Simulation summary

When tetragonal Zr₄O₄TeS₃ (No. 107) is calculated with r²SCAN+D3(BJ), the energy at which optical absorption first reaches 10 per micrometre is 2.392 eV, the optical reflectance for 589 nm light is 29.95 %, the refractive index n (λ = 589 nm) is 3.415, the extinction coefficient at 589 nm is 0.091, the refractive index n (λ = 193 nm) is 2.084 and the extinction coefficient at 193 nm is 1.763. When tetragonal BaSr₂Ca₃ (No. 123) (-2% biaxial strain in the (100) plane) is calculated with r2SCAN meta-GGA, the near-Fermi-level density of states (DOS, window half-width ≈ 0.2 eV) is 1.372 states/eV per atom, the strain energy per atom is -0.339 meV/atom and the ⟨σ_∥⟩ (tension positive) is -0.011 GPa. We ran optB88-vdW on ZrV2SiC4 (P3m1) (on the lattice of ZrMo2SiC4) and found that its near-Fermi-level density of states (DOS, window half-width ≈ 0.2 eV) is 0.622 states/eV per atom, its electron spin polarization in an energy window around E_F is 38.21 % and its maximum local spin moment is 0.691 μB. We ran r²SCAN+rVV10 on rhombohedral bismuth iron oxide (+5.4% shear strain between [0001] and [11-20]) and found that its maximum local spin moment is 3.864 μB, its strain energy per atom is 4.538 meV/atom and its shear stress is 2.196 GPa. In the lab, unstrained BiFeO3 (R3c) shows an ordered moment of 3.8 μB (for Fe, approximate). We ran WC on tetragonal lithium orthothiostannate (No. 121) and found that its formation energy from the elements is -0.99 eV atom⁻¹. We ran r2SCAN meta-GGA on orthorhombic Ca₂Ga₂O₅ (No. 46) (+1.2% uniaxial strain along [010]) and found that its energy at which optical absorption first reaches 10 per micrometre is 4.881 eV, its optical reflectance for 589 nm light is 10.14 %, its refractive index n (λ = 589 nm) is 1.935, its extinction coefficient at 589 nm is 0.000, its refractive index n (λ = 193 nm) is 2.348 and its extinction coefficient at 193 nm is 0.422. We ran HSE06 hybrid DFT on cubic Sc₂Pt₆B (No. 225) and found that its atomic volume is 15.1 A^3/atom. We ran HSE06+BSE on alpha-gallium sesquioxide (No. 167) (+2.4% biaxial strain in the (10-10) plane) and found that its n_BSE(589 nm) is 2.035. As measured, Ga2O3 (R-3c) has a refractive index of 2.01 (film, 269 nm, at 633 nm, spectroscopic ellipsometry). When tetragonal Sr₂MgBN₃ (No. 123) is calculated with RPA@r²SCAN, the formation energy from the elements is -0.88 eV atom⁻¹. When rhombohedral NaAlAg₂Cl₆ (No. 146) (at 6 GPa) is calculated with MACE-MPA-0 (machine-learned potential) (remark: doubtful), the B_0 is 57 GPa. We ran HSE06 hybrid DFT on tetragonal ordered Mg₁.₅Cd₀.₅Ag (No. 123) (remark: doubtful: it includes the strain energy of another functional's geometry) and found that its formation energy from the elements is -0.19 eV atom⁻¹. We ran HSE06+D3(BJ) on orthorhombic GeAsSe (No. 52) (+0.75% biaxial strain in the (001) plane) and found that its computed E_gap is 2.26 eV.